Calculated properties

α-Si₃N₄, -1.5% strain applied along the [112̄0] axis; PET-OMAD-S (machine-learned potential); average volume per atom 10.5 Å3/atom [experimental value: unstrained Si3N4 (P31c): volume 10.49 Å³/atom (diffraction)]
Ag₃As (silver arsenide) (Pm3̄m, #221); PBE; average volume per atom 18.4 Å3/atom
PbSi3C4 (Amm2); PBEsol; average volume per atom 12.1 Å3/atom
NiAs-type TiS; r2SCAN; average volume per atom 14.8 Å3/atom [experimental value: volume 15.18 Å³/atom (diffraction)]